DFT results

Formula, Symmetry, System, Functional, Volume [Å³ per atom], observed
AuNiSe2, Amm2, -, SevenNet-0 (machine-learned potential), 22.1, -
Ag (silver), Fm-3m, -, GGA-PBEsol, 16.7, volume 16.87 Å³/atom (diffraction)
CSi7, Cm, +0.75% biaxial strain in the (001) plane, Tersoff (force field), 17.2, -
Ta2Nb2CN3, C2/m, -, GGA-PBEsol, 10.5, -
magnesium zinc oxide (Mg2ZnO3), Immm, -, CHGNet 0.3.0+D3(BJ) (machine-learned potential), 9.5, -
Cd4Se3S, P-43m, -, GGA-PBEsol, 27.3, -
Ge3Si, P3m1, -, MACE-MPA-0 (machine-learned potential), 22.7, -
intermetallic CoPtCu2, P4mm, -, MACE-MPA-0 (machine-learned potential), 12.8, -
strontium calcium hafnium oxide (SrCaHf2O6), I-42m, -, GGA-PBE, 13.6, -
CrAlB3, Cm, -1% biaxial strain in the (001) plane, GGA-PBEsol, 8.8, -
intermetallic Ni3Fe, R-3m, -, EAM (force field), 11.1, Ni3Fe (Pm-3m): volume 11.14 Å³/atom (diffraction)
Ir2Al9, P21/c, -2.4% uniaxial strain along [001], PET-OMat-S (machine-learned potential), 16.2, unstrained Ir2Al9 (P21/c): volume 16.23 Å³/atom (diffraction)
gallium antimonide-I, -, -, GGA-PBE, 30.0, -
CSi3, P-4m2, -, r²SCAN, 14.7, -
Sb2PAs, P2_13, -, PET-OMAD-S (machine-learned potential), 27.2, -
aluminum gallium nitride (Al3GaN4), Pm-3m, at p = 3 GPa, PET-OMat-S (machine-learned potential), 8.7, -
HgSe (mercury selenide), P3_221, -, PET-OMat-S (machine-learned potential), 29.3, HgSe (F-43m): volume 28.07 Å³/atom (diffraction)
intermetallic FeCoNi, P3m1, (0001)-plane biaxial strain: +0.5%, MEAM (force field), 11.4, -
cubic Laves phase LuAl2, -, (001)-plane biaxial strain: +0.75%, GGA-PBE, 19.7, -
MgCdTe2, P3m1, -, GGA-PBE, 35.4, -
lead titanium antimonide (PbTiSb2), R3m, under uniaxial strain of -1.2% in the [0001] direction, vdW-DF-cx, 35.7, -
ZnSiN2, R3m, at 15 GPa, GGA-PBEsol, 9.7, -
CdZnGeO4, Pmc2_1, at p = 4 GPa, SevenNet-0 (machine-learned potential), 10.9, -
VSn2NbTe8, P2/m, -, PBE+D3(BJ), 27.9, -